LAK gives antiperovskite Mg<sub>3</sub>NAs (at 5 GPa) a cell volume per atom of 14 Å³ per atom.

MACE-MPA-0 (machine-learned potential) predicts that CdGaSbS (R3m) has a cell volume per atom of 28 Å³ per atom.

vdW-DF-cx predicts that sodium nitrate (NaNO<sub>3</sub>) (R32) has a cell volume per atom of 13 Å³ per atom. As measured, NaNO3 (R-3c) has a volume of 12.48 Å³/atom (293 K, diffraction).

MS-PBEl predicts that Cd<sub>3</sub>BeS<sub>2</sub>Se<sub>2</sub> (R3m) has a cell volume per atom of 25 Å³ per atom.

r2SCAN predicts that InAl<sub>2</sub>NSb<sub>2</sub> (Imm2) has a cell volume per atom of 23 Å³ per atom.

HSE06 predicts that BaAuZn<sub>2</sub> (R-3m) has a cell volume per atom of 26 Å³ per atom.

PBEsol predicts that AgZnAlSe<sub>3</sub> (P1) has a cell volume per atom of 24 Å³ per atom.

MACE-MPA-0 (machine-learned potential) gives Mg2AlNbO6 (R3) a cell volume per atom of 10 Å³ per atom.

PBEsol gives Rb<sub>2</sub>AuH<sub>5</sub> (I4mm) (+2.4% biaxial strain in the (001) plane) a cell volume per atom of 20 Å³ per atom.

optB86b-vdW predicts that Ga<sub>3</sub>AlNAs<sub>3</sub> (Pm) (-0.5% biaxial strain in the (001) plane) has a cell volume per atom of 19 Å³ per atom.

PET-OMAD-S (machine-learned potential) predicts that YPd<sub>5</sub>Ga (P4/mmm) has a cell volume per atom of 16 Å³ per atom.

r2SCAN gives CaCuSn (P4/nmm) a cell volume per atom of 23 Å³ per atom.

PBEsol gives VPd (Pmma) a cell volume per atom of 14 Å³ per atom.

MACE-MPA-0 (machine-learned potential) gives WTaRh<sub>6</sub> (P-6m2) a cell volume per atom of 15 Å³ per atom.

GFN1-xTB (tight binding) gives cubic boron arsenide (+3% uniaxial strain along [001]) a cell volume per atom of 13 Å³ per atom. Experiment gives unstrained BAs (F-43m) a volume of 13.63 Å³/atom (diffraction).

PBEsol gives Sr<sub>2</sub>MgSb<sub>2</sub> (Cmc2<sub>1</sub>) a cell volume per atom of 33 Å³ per atom.

r²SCAN+rVV10 predicts that Pd<sub>2</sub>Ni<sub>4</sub>Zn<sub>5</sub>Cd (I4/mmm) has a cell volume per atom of 13 Å³ per atom.

PBEsol gives Na2LiAg3C6 (R32) (+2.25% uniaxial strain along [11-20]) a cell volume per atom of 20 Å³ per atom.

PET-MAD-S 1.6+D3(BJ) (machine-learned potential) gives SrBaNBr (R-3m) a cell volume per atom of 26 Å³ per atom.

r²SCAN+D3(BJ) predicts that TaNbPt<sub>3</sub> (Cmcm) has a cell volume per atom of 16 Å³ per atom.

MS1 predicts that CaPdTe (F-43m) has a cell volume per atom of 24 Å³ per atom.

r2SCAN gives CdIn2SnAs4 (I-42m) a cell volume per atom of 28 Å³ per atom.

LDA+U gives baddeleyite-type TiO2 (P21/c) a cell volume per atom of 10 Å³ per atom. Measurements on it find a volume of 8.68 Å³/atom (diffraction).

LDA gives Ag<sub>4</sub>SiGeS<sub>6</sub> (Cm) a cell volume per atom of 20 Å³ per atom.

PBEsol predicts that PtRuNi2Si2 (P4mm) has a cell volume per atom of 12 Å³ per atom.

EAM (force field) predicts that AgPd (P4/nmm) (4 + 4 superlattice) has a cell volume per atom of 16 Å³ per atom.

HSE06 gives In<sub>2</sub>CuGa<sub>3</sub>O<sub>6</sub> (C2/m) (+3% biaxial strain in the (001) plane) (remark: doubtful: this method may have relaxed the cell to another structure than the given one) a cell volume per atom of 13 Å³ per atom.

N12 gives Mg<sub>2</sub>Rh<sub>2</sub>Ge (C2/m) a cell volume per atom of 16 Å³ per atom.

r2SCAN predicts that Zr2CuPdAl2 (C2/m) has a cell volume per atom of 17 Å³ per atom.

HSE06+D3(BJ) gives Zr<sub>3</sub>S<sub>4</sub>Te<sub>2</sub> (P3m1) (-3% biaxial strain in the (0001) plane) a cell volume per atom of 22 Å³ per atom.

r²SCAN+SOC gives CdTl<sub>4</sub>P<sub>4</sub>S (R3m) (at 1.5 GPa) a cell volume per atom of 26 Å³ per atom.

HSE06 gives Ca<sub>2</sub>MgH<sub>6</sub> (P-3m1) a cell volume per atom of 10 Å³ per atom.